First-principles data

formula  space group  case  experiment  theory  remark  result
Ag1 Lu1 S1 Se1  I4₁md, no. 109  -  -  r2SCAN  -  mean electron effective mass 0.24 electron masses
TaW2Si6  C222  -  -  PET-OMat-S (machine-learned potential)  -  lowest optical phonon at the zone centre (negative if imaginary) 135.3 cm⁻¹
Al2 Co1 Ni1  P4/mmm, no. 123  +1.2% (100) biaxial strain  -  PBEsol  -  lattice constant c 5.824 Å; density 6.130 g/cm³; mean distance to the nearest neighbour 2.465 Å; shortest distance from Co to its first shell of neighbours 2.458 Å; longest distance from Co to its first shell of neighbours 2.458 Å; strain normal to the (100) plane -1.326 %
MgCd3S3Se  Pm  on the lattice of MgZn3S3Se  -  HSE06@PBE  -  calculated smallest direct gap 2.607 eV
Cu1 Fe1 O12 V4  C2, no. 5  -  -  PBE+U  -  formation energy -2.09 eV per atom
Co1 Pt1 Ru1 Ti1  Pmmm, no. 47  -  -  PBEsol  -  density 12.74 g/cm³; mean distance to the nearest neighbour 2.612 Å; lattice constant a 3.647 Å; lattice constant b 3.740 Å; lattice constant c 3.851 Å; mean distance from the Ru site to its 12 nearest neighbours 2.649 Å
Ag10 K1 Y1  P6/mmm, no. 191  +0.8% [1-100] uniaxial strain  -  PET-OMAD-S (machine-learned potential)  -  energy relative to the unstrained cell 0.315 meV/atom; uniaxial stress, positive in tension 0.636 GPa
Y3C2Br  P-3m1  -0.75% biaxial strain in the (0001) plane  -  LDA  -  lattice constant a 3.590 Å; lattice constant c 9.833 Å; density 5.609 g/cm³; mean distance to the nearest neighbour 2.511 Å; shortest distance from Br to its first shell of neighbours 3.048 Å; longest distance from Br to its first shell of neighbours 3.048 Å
Cu2 Ru4 Ta3 Ti3  P-3m1, no. 164  -2.4% (0001) biaxial strain  -  r2SCAN  -  lattice constant a 4.271 Å; lattice constant c 11.05 Å; density 11.58 g/cm³; mean distance to the nearest neighbour 2.615 Å; shortest distance from Ti to its first shell of neighbours 2.582 Å; longest distance from Ti to its first shell of neighbours 3.118 Å
L12 Ni3Pt  Pm-3m  -  -  PBEsol  doubtful  bulk modulus 237 GPa
Ge3 Se4 Sn1  Pm, no. 6  -  -  rev-vdW-DF2  -  formation energy -0.30 eV per atom
As1 Ga1 In1 Sb1  Pmm2, no. 25  -  -  PBE  -  formation energy -0.18 eV per atom
Ba2ZrSnO6  P4/mmm  -1.5% uniaxial strain along [001]  -  PBEsol  -  static dielectric constant 33.2
As1 Ga4 P2 Sb1  R3m, no. 160  -  -  PBEsol  -  volume 22.8 Å³ per atom
B2 N1 Sb1  Amm2, no. 38  -  -  PBE+D4  doubtful  density of states within about 0.4 eV of the Fermi level 0.272 states/eV per atom
Ga1 In1 S1 Se1  P-6m2, no. 187  -3% [0001] uniaxial strain  -  HSE06@PBE  -  calculated smallest direct gap 1.101 eV
As2 Be1 Ce2 Te1  P-6m2, no. 187  1.5 GPa  -  CHGNet 0.3.0 (machine-learned potential)  doubtful: it relaxed to a cell whose proportions differ from the given one's by over 8%  volume 29.7 Å³ per atom
Co4 Ge1 Mn2 Sb1  R-3m, no. 166  -  -  PBE  -  density of states within about 0.2 eV of the Fermi level 0.356 states/eV per atom; spin polarisation near the Fermi level 36.14 %; largest spin moment on one atom 3.100 μB
Mn1 Zn1  Pm-3m, no. 221  using the AgZn cell parameters  -  PBE  -  net magnetic moment 1.80 μB per atom
Al1 In3 P4  R3m, no. 160  -2% (0001) biaxial strain  Al1 In3 P4 (alloy, P63mc): band gap 2.05 eV (nanostructure, 300 K, cathodoluminescence)  r2SCAN+rVV10  -  calculated smallest direct gap 1.536 eV
Mn1 S5 Zn4  P3m1, no. 156  -  -  PBE  -  volume 20.6 Å³ per atom
Ag1 Si4  Fmmm, no. 69  -  -  PBEsol  -  density 4.223 g/cm³; mean distance to the nearest neighbour 2.408 Å; lattice constant a 4.913 Å; lattice constant b 6.092 Å; lattice constant c 11.57 Å; mean distance from the Ag site to its 8 nearest neighbours 2.891 Å
Ag4 Bi2 Sr1  R-3m, no. 166  -  -  revPBE  -  formation energy -0.24 eV per atom
MnPdF4  Cmmm  -  -  PBEsol  -  net magnetic moment 0.50 μB per atom